Calculated properties

Q: What does SCAN0 give for RaSb2O6 in P-31m?
A: The calculated band gap is 5.63 eV.

Task: estimate the DFT (r2SCAN) result for Ge7C in P-43m.
Answer: bulk elastic modulus 85 GPa

Task: estimate the DFT (PBEsol) result for PdCo5Fe in R3m (-2.4% uniaxial strain along [11-20]).
Answer: strain averaged over the two transverse directions 0.742 %

Task: estimate the DFT (PBEsol) result for HfCuNS in R-3m.
Answer: average electron effective mass 0.79 m0

Q: What does PBEsol+DMFT give for Al4AuNiSr2 in Amm2?
A: The largest lasting magnetic moment of any d shell in the paramagnetic regime is 0.017 μ_B, the highest instantaneous on-site magnetic moment of the d electrons is 0.938 μ_B and the quasiparticle mass enhancement factor m*/m_b is 1.029.

Q: What does DFT (r2SCAN) give for Bi3Sr4SbO14 in C2/m (on the lattice of Ca4Bi3SbO14)?
A: The avg. NN distance r_NN is 2.090 Å and the average Sr-site bond length (first coordination sphere) is 2.571 Å.

Task: estimate the DFT (LDA) result for Hg3Pt3La2 in Amm2 (-2.4% biaxial strain in the (001) plane, other dimensions held).
Answer: density of states within about 0.2 eV of the Fermi energy 0.504 states/eV per atom

Q: What does vdW-DF-C09 give for AlTi2C MAX phase (+1.5% biaxial strain in the (10-10) plane)?
A: The density of states within about 0.2 eV of the Fermi energy is 0.349 states/eV per atom.

Task: estimate the MGGAC result for ZnLuCsF6 in P312.
Answer: average electron effective mass 0.59 m0

Task: estimate the MACE-MPA-0 (machine-learned potential) result for chalcopyrite-type zinc tin antimonide (-1% biaxial strain in the (110) plane).
Answer: strain energy 1.562 meV per atom and mean in-plane stress σ_∥ (positive = tensile) -0.778 GPa

Task: estimate the DFT (PBEsol) result for BiAu5 in P2/m.
Answer: cell volume per atom 18.9 Å^3/atom

Task: estimate the DFT (r2SCAN) result for BiSrO3 in P21/c.
Answer: cell volume per atom 15.6 Å^3/atom
As measured, BiSrO3 (P21/c) has a volume of 15.38 Å³/atom (diffraction).